Relaxed structures from a DFT study of Cd on C's site in Si2CN4 (Aea2)

They can include metastable forms and reference structures, such as a clean host or a free molecule. Learned potentials proposed many of the starting structures, and made any amorphous part.

A periodic cell (C11CdN48Si24, charge +1, net moment 1 μB), relaxed in DD-RSH-CAM with forces of up to 0.35 eV/Å left:
84
Lattice="10.9346 0 0 5.4673 -6.963 -7.2743 5.4673 6.963 -7.2743" pbc="T T T"
C 16.377 -0.006 -14.357
N 13.649 -1.18 -12.099
N 19.389 -1.185 -11.979
C 13.632 0.018 -11.972
C 19.145 -0.017 -11.954
N 13.521 1.197 -11.889
N 18.926 1.153 -11.9
Si 13.141 -4.168 -9.7
Si 7.664 -4.142 -9.707
Si 10.42 -2.839 -9.717
Si 15.834 -2.789 -9.718
Si 11.447 2.805 -9.703
Si 16.939 2.799 -9.711
Si 8.71 4.135 -9.696
Si 14.2 4.137 -9.674
N 10.733 -1.191 -9.512
N 16.111 -1.155 -9.487
C 10.924 -0.014 -9.519
C 16.387 0.002 -9.516
N 11.116 1.162 -9.502
N 16.657 1.157 -9.505
N 11.643 -3.773 -8.939
N 17.107 -3.676 -8.945
N 8.923 -3.247 -8.95
N 14.367 -3.225 -8.935
N 7.488 3.194 -8.928
N 12.944 3.204 -8.947
N 15.687 3.675 -8.927
N 10.218 3.757 -8.949
Si 11.481 -4.162 -7.272
Si 6.018 -3.89 -7.274
Si 8.774 -2.846 -7.288
Si 14.164 -2.799 -7.279
Si 7.694 2.72 -7.288
Si 13.096 2.804 -7.284
Si 10.373 4.146 -7.282
N 15.307 -5.922 -7.232
Si 15.905 3.94 -7.246
N 11.139 -5.801 -7.068
N 8.394 -1.232 -7.064
N 13.766 -1.184 -7.093
C 8.298 -0.048 -7.125
C 13.583 -0.008 -7.102
N 8.212 1.136 -7.147
N 13.387 1.164 -7.073
N 10.664 5.79 -7.051
N 5.487 -5.65 -7.037
Cd 6.128 6.078 -6.656
N 7.52 -3.76 -6.509
N 12.984 -3.788 -6.512
N 10.25 -3.224 -6.511
N 15.694 -3.07 -6.502
N 6.159 2.906 -6.514
N 11.61 3.223 -6.519
N 8.86 3.748 -6.534
N 14.366 3.686 -6.517
Si 10.411 -2.797 -4.852
Si 11.443 2.839 -4.856
Si 8.695 4.133 -4.876
Si 14.209 4.118 -4.862
Si 13.125 -4.166 -4.846
Si 7.683 -4.11 -4.828
Si 4.917 -2.806 -4.81
Si 6.005 2.727 -4.812
N 10.751 -1.153 -4.658
C 10.919 0.027 -4.653
N 11.087 1.208 -4.603
N 5.269 -1.202 -4.499
C 5.465 -0.03 -4.484
N 5.658 1.14 -4.405
N 6.155 -3.788 -4.107
N 11.628 -3.753 -4.092
N 3.418 -3.226 -4.084
N 8.903 -3.17 -4.082
N 7.502 3.189 -4.09
N 12.953 3.215 -4.092
N 4.786 3.743 -4.117
N 10.209 3.809 -4.112
N 8.001 1.151 -2.269
N 2.881 -1.18 -2.205
C 2.679 -0.005 -2.226
C 8.228 -0.015 -2.22
N 2.44 1.165 -2.17
N 8.469 -1.182 -2.128

A periodic cell (C11CdN48Si24, charge -1, atomic moments summing to 0.7 μB), relaxed in r2SCAN:
84
Lattice="10.9346 0 0 5.4673 -6.963 -7.2743 5.4673 6.963 -7.2743" pbc="T T T"
C 16.421 0.04 -14.353
Cd 21.117 -0.136 -13.861
C 13.709 0.103 -11.923
N 18.964 1.111 -11.874
N 13.564 1.298 -11.944
N 13.851 -1.095 -11.844
C 19.112 -0.087 -11.666
N 19.302 -1.258 -11.467
Si 7.756 -4.031 -9.754
Si 10.485 -2.797 -9.771
N 10.896 1.235 -9.796
Si 11.448 2.842 -9.787
Si 13.198 -4.154 -9.726
Si 15.916 -2.766 -9.71
C 10.92 0.032 -9.684
Si 16.971 2.861 -9.698
Si 14.176 4.09 -9.684
Si 8.763 4.212 -9.744
N 10.941 -1.17 -9.553
N 16.146 -1.123 -9.387
C 16.439 0.044 -9.426
N 16.729 1.214 -9.396
N 11.694 -3.76 -8.967
N 17.186 -3.664 -8.974
N 14.424 -3.218 -8.962
N 8.989 -3.096 -8.971
N 12.966 3.053 -8.982
N 7.531 3.302 -8.966
N 10.271 3.826 -8.978
N 15.687 3.724 -8.928
N 12.601 0.782 -7.435
Si 11.513 -4.127 -7.294
Si 6.125 -3.967 -7.284
Si 14.223 -2.872 -7.292
Si 8.881 -2.668 -7.316
Si 12.995 2.448 -7.33
Si 7.714 2.95 -7.297
Si 10.456 4.186 -7.3
C 13.187 -0.253 -7.225
Si 15.585 3.65 -7.2
N 8.604 -1.022 -7.096
C 8.405 0.166 -7.115
N 8.228 1.355 -7.079
N 10.99 -5.717 -7.049
N 13.734 -1.296 -6.971
N 10.907 5.799 -7.05
N 5.803 -5.465 -6.634
N 7.626 -3.54 -6.553
N 15.765 -3.06 -6.561
N 13.057 -3.909 -6.543
N 10.369 -3.077 -6.533
N 6.202 3.2 -6.538
N 11.621 3.179 -6.542
N 8.913 3.943 -6.548
N 14.868 5.011 -6.485
N 14.403 2.662 -6.438
Si 14.306 4.128 -5.052
Si 7.712 -4.03 -4.91
Si 4.936 -2.754 -4.875
Si 6.093 2.82 -4.863
Si 11.515 2.883 -4.85
Si 8.784 4.248 -4.858
Si 13.171 -4.224 -4.846
Si 10.467 -2.764 -4.837
N 5.127 -1.11 -4.568
C 5.52 0.028 -4.616
C 10.966 0.06 -4.567
N 5.929 1.158 -4.596
N 10.84 -1.143 -4.516
N 11.087 1.26 -4.544
N 11.661 -3.776 -4.106
N 6.224 -3.619 -4.135
N 3.452 -3.22 -4.123
N 8.948 -3.136 -4.101
N 7.599 3.234 -4.115
N 13.026 3.239 -4.146
N 4.83 3.7 -4.122
N 10.303 3.886 -4.121
N 2.956 -1.106 -2.27
C 2.803 0.094 -2.254
N 8.264 -1.242 -2.201
C 8.166 -0.04 -2.225
N 8.072 1.166 -2.175
N 2.647 1.288 -2.174
